vdW-DF-cx gives Ga3 Hg1 Ir4 (P4/mmm, #123) a DOS within ~0.2 eV of EF of 0.414 states/eV per atom.
r2SCAN+D3(BJ)-ATM gives C16H12N8Se2 (P-1, #2) (remark: doubtful) an electron band mass of 6.01 mₑ.
HSEsol gives Mg1 Pt9 Zr2 (P4/mmm, #123) ((110) plane strained biaxially by -1%) a volume per atom of 15.2 A^3/atom.
rVV10 predicts that C2H9N4O4As (Cc, #9) (remark: without LO-TO splitting) has a maximum zone-center phonon frequency (no LO-TO splitting) of 3418 cm⁻¹.
HSE06 gives Co2 Cu7 (P-31m, #162) a net magnetic moment μ of 0.43 μB/atom.
r2SCAN predicts that Al1 Hf1 Ta1 (P6_3/mmc, #194) (same cell size and shape as HfZrAl) has an incompressibility of 100 GPa.
HSE06 predicts that Mg1 Pt2 Sc3 (P4/mmm, #123) has a DOS within ~0.2 eV of EF of 0.400 states/eV per atom.
HSE06+D3(BJ) predicts that C16H28AgN2O2 (C2/c, #15) (remark: doubtful: it includes the strain energy of another functional's geometry) has an E_f of -0.15 eV atom⁻¹.
SevenNet-l3i5 (machine-learned potential) predicts that SrPtAg4 (P-6m2) (remark: without LO-TO splitting) has a maximum zone-center phonon frequency (no LO-TO splitting) of 181 cm⁻¹.
r2SCAN+D3(BJ) predicts that F5 Nb1 (P4/n, #85) (under 3 GPa pressure) has a volume per atom of 12.0 A^3/atom. In experiments on F5 Nb1 (C2/m) at ambient pressure, the volume is 14.72 Å³/atom (diffraction).
DD-RSH-CAM predicts that C14H16Cl2N2O6 (P-1, #2) (under 0.5 GPa pressure) has a calculated minimum direct band gap of 4.234 eV.
PBEsol predicts that Cd5OTe4 (I-4m2) has an electron band mass of 0.04 mₑ.